Computed values

zinc-blende Si0.5Ge0.5 (space group F-43m), +1.5% isotropic strain within the (001) plane
functional: GGA-PBE
lowest optical phonon at the zone centre (negative if imaginary): 392.4 cm⁻¹

ordered Sn0.5Ge0.5S0.5Se0.5 (space group P3m1)
functional: GGA-PBEsol
lowest optical phonon at the zone centre (negative if imaginary): 53.32 cm⁻¹

YSc2InN4 (space group I4/mmm)
functional: PET-MAD-S 1.6 (machine-learned potential)
lowest optical phonon at the zone centre (negative if imaginary): 161.7 cm⁻¹

MoGe (space group P213), at the lattice parameters of RuGe
functional: PET-OMat-S (machine-learned potential)
lowest optical phonon at the zone centre (negative if imaginary): 120.6 cm⁻¹

Mg2SiO4 (space group P-3m1), +3% biaxial strain in the (10-10) plane
functional: GGA-PBEsol
lowest optical phonon at the zone centre (negative if imaginary): 135.8 cm⁻¹

CdHg2Te3 (space group C2)
functional: GGA-PBE
lowest optical phonon at the zone centre (negative if imaginary): 17.14 cm⁻¹

TiMoCN (space group R3m)
functional: PET-MAD-S 1.6 (machine-learned potential)
lowest optical phonon at the zone centre (negative if imaginary): 155.1 cm⁻¹

YGaAl2N4 (space group P3m1)
functional: LDA
lowest optical phonon at the zone centre (negative if imaginary): 63.24 cm⁻¹

ScAlN2 (space group P3m1), on the lattice of GaAlN2
functional: LDA
lowest optical phonon at the zone centre (negative if imaginary): 178.7 cm⁻¹

ordered In0.5Ga0.5Sb (space group P3m1), -1% isotropic strain within the (10-10) plane
functional: PET-MAD-S 1.6 (machine-learned potential)
lowest optical phonon at the zone centre (negative if imaginary): 40.20 cm⁻¹

Sr2PbTiO6 (space group P4/mmm)
functional: GGA-PBEsol
lowest optical phonon at the zone centre (negative if imaginary): -229.6 cm⁻¹

Ca3HfTiO7 (space group I4mm)
functional: MACE-MPA-0 (machine-learned potential)
lowest optical phonon at the zone centre (negative if imaginary): -144.9 cm⁻¹

Sb2Te3 (space group R-3m), external pressure of 6 GPa
functional: PBE+D4
lowest optical phonon at the zone centre (negative if imaginary): 64.73 cm⁻¹

Co2PtAl2 (space group I4/mmm)
functional: SevenNet-l3i5 (machine-learned potential)
lowest optical phonon at the zone centre (negative if imaginary): 82.36 cm⁻¹

BaMg2Bi2 (space group P-3m1), -3% isotropic strain within the (0001) plane
functional: GGA-PBE
lowest optical phonon at the zone centre (negative if imaginary): 50.42 cm⁻¹

wurtzite GaAs (space group P63mc), +1.2% uniaxial strain along [0001]
functional: MACE-MPA-0 (machine-learned potential)
lowest optical phonon at the zone centre (negative if imaginary): 63.00 cm⁻¹

AuZn3 (space group Pm-3m)
functional: MACE-MPA-0 (machine-learned potential)
lowest optical phonon at the zone centre (negative if imaginary): 56.00 cm⁻¹

HfGeO4 (space group Cmmm)
functional: PET-MAD-S 1.6 (machine-learned potential)
lowest optical phonon at the zone centre (negative if imaginary): 144.9 cm⁻¹

ordered GaP0.5As0.5 (space group P-4m2), at the lattice parameters of In2PAs
functional: GGA-PBEsol
lowest optical phonon at the zone centre (negative if imaginary): 89.80 cm⁻¹

FeIr3 (space group Pm-3m)
functional: GGA-PBE
remark: not the ground state
lowest optical phonon at the zone centre (negative if imaginary): 97.27 cm⁻¹

Ta2RuCu (space group P4mm)
functional: GGA-PBEsol
lowest optical phonon at the zone centre (negative if imaginary): 136.0 cm⁻¹

NaBi (space group P4/mmm), external pressure of 1.5 GPa
functional: revPBE
lowest optical phonon at the zone centre (negative if imaginary): 105.5 cm⁻¹

Ca3Ru2 (space group P4132)
functional: SevenNet-l3i5 (machine-learned potential)
lowest optical phonon at the zone centre (negative if imaginary): -56.83 cm⁻¹

Na2LuAgI6 (space group Fm-3m)
functional: PET-OMAD-S+D3(BJ) (machine-learned potential)
lowest optical phonon at the zone centre (negative if imaginary): -55.61 cm⁻¹

rhombohedral LaAlO3 (space group R-3c)
functional: GGA-PBEsol
lowest optical phonon at the zone centre (negative if imaginary): 25.56 cm⁻¹
mean electronic relative permittivity: 4.756
long-wavelength refractive index (mean over directions): 2.181
birefringence (extraordinary less ordinary index): -0.019
experimental value: electronic permittivity = 4.51 (perovskite, single crystal, FTIR reflectivity with factorized TO-LO fit), refractive index = 2 (at 1240 nm, spectroscopic ellipsometry)

wurtzite SiC, -0.75% isotropic strain within the (10-10) plane
functional: GGA-PBEsol
lowest optical phonon at the zone centre (negative if imaginary): 251.9 cm⁻¹
mean electronic relative permittivity: 7.121
long-wavelength refractive index (mean over directions): 2.668
experimental value: unstrained SiC (2H, P63mc): refractive index = 2.6686 (at 500 nm); unstrained SiC (P63mc): electronic permittivity = 6.51 (in the basal plane, long-wavelength limit of Cauchy fit to measured indices)

hexagonal WSi2 (space group P6222), -2% isotropic strain within the (11-20) plane
functional: PET-MAD-S 1.6 (machine-learned potential)
lowest optical phonon at the zone centre (negative if imaginary): 156.1 cm⁻¹

1T-PtSe2, external pressure of 1.5 GPa
functional: PBE+D3(BJ)
lowest optical phonon at the zone centre (negative if imaginary): 160.5 cm⁻¹

TiWRu3Ni3 (space group Pmm2)
functional: PET-OMat-S (machine-learned potential)
lowest optical phonon at the zone centre (negative if imaginary): 114.5 cm⁻¹

cubic perovskite BaRuO3, external pressure of 4 GPa
functional: MACE-MPA-0 (machine-learned potential)
lowest optical phonon at the zone centre (negative if imaginary): 132.2 cm⁻¹

ordered CdGe0.5Si0.5O3 (space group R3), uniaxially strained by +1.6% along [0001]
functional: r²SCAN
lowest optical phonon at the zone centre (negative if imaginary): 113.4 cm⁻¹
mean electronic relative permittivity: 4.019
long-wavelength refractive index (mean over directions): 2.005
birefringence (extraordinary less ordinary index): 0.071

NiSi (space group Pmmn), uniaxially strained by +2.4% along [010]
functional: GGA-PBEsol
lowest optical phonon at the zone centre (negative if imaginary): 173.3 cm⁻¹